Calculated properties

formula  symmetry  functional  theoretical band-gap energy [eV]  experiment
AuInP2  C2/m  HSE06 hybrid DFT  0.00  -
Y2NiAu  P21/m  r2SCAN meta-GGA  0.00  -
Ag2SeF6  P42/mnm  HSE06 hybrid DFT  4.18  -
Cu2FeGeS4  Pmn21  HSE06 hybrid DFT  2.08  -
Cs3ReO5  Cmcm  HSE06 hybrid DFT  4.12  -
Mn3FeTe6  R3  HSE06 hybrid DFT  0.00  -
La2HBr3  C2/m  HSE06 hybrid DFT  0.40  -
Ba2Rh3O9  I23  HSE06 hybrid DFT  0.00  -
VP5O15  P21/m  HSE06 hybrid DFT  1.72  -
(N2H6)2(N2H5)2(P6O18)  P-1  HSE06 hybrid DFT  6.99  -
(NH4)2TiF5  Pnma  HSE06 hybrid DFT  3.35  -
CoGeF6  R-3  HSE06 hybrid DFT  5.20  -
C11H16O2  P21  HSE06 hybrid DFT  4.81  -
RbGdHgS3  Cmcm  HSE06 hybrid DFT  2.93  -
Rb3Tl2Br9  P-3m1  HSE06 hybrid DFT  0.84  -
gallium tantalate (GaTaO4)  Pnc2  HSE06 hybrid DFT  5.11  GaTaO4 (P2/c): band gap = 4.61 eV (powder, diffuse reflectance)